- orthorhombic WNbO<sub>4</sub> (space group Cmmm), external pressure of 10 GPa: r2SCAN volume 11 A^3/atom
- MgAg2In (space group Fm-3m), -4.5% uniaxial strain along [111], other dimensions held: PET-MAD-S 1.6 (machine-learned potential) energy difference ΔE with respect to the unstrained lattice 19.05 meV/atom, uniaxial normal stress (compression negative) -7.901 GPa
- trigonal selenium (space group P3<sub>1</sub>21), under biaxial strain of +3% in the (0001) plane: LDA energy difference ΔE with respect to the unstrained lattice 3.839 meV/atom, mean in-plane stress σ<sub>∥</sub> (positive = tensile) 1.133 GPa
- layered LiTiO<sub>2</sub>, under uniaxial strain of -0.8% in the [1-100] direction: PBE D(E<sub>F</sub>) 0.408 states/eV per atom, average v<sub>F</sub> 4.214 10⁵ m/s, energy difference ΔE with respect to the unstrained lattice 0.315 meV/atom, uniaxial normal stress (compression negative) -2.095 GPa
- WMoS<sub>2</sub>Se<sub>2</sub>, freestanding sheet, uniaxially strained by +3.2% along a shortest lattice vector: GFN1-xTB (tight binding) energy difference ΔE with respect to the unstrained lattice 8.403 meV/atom, 2D uniaxial stress σ (positive in tension) 2.612 N/m
- hexagonal Ba<sub>2</sub>Cu<sub>2</sub>PSb (space group P-6m2), under biaxial strain of -1% in the (0001) plane: PBEsol (remark: doubtful) energy difference ΔE with respect to the unstrained lattice 2.171 meV/atom
- TiNi (space group P4/mmm): PET-OMat-S (machine-learned potential) volume 14 A^3/atom [observed: TiNi (P21/m): volume 13.64 Å³/atom (diffraction)]
- hexagonal Zr<sub>6</sub>NiTe<sub>2</sub> (space group P-62m), under biaxial strain of -2.4% in the (10-10) plane: LDA mean density of states in a window of roughly ±0.2 eV centred on E<sub>F</sub> 0.640 states/eV per atom, energy difference ΔE with respect to the unstrained lattice 17.85 meV/atom, mean in-plane stress σ<sub>∥</sub> (positive = tensile) -6.020 GPa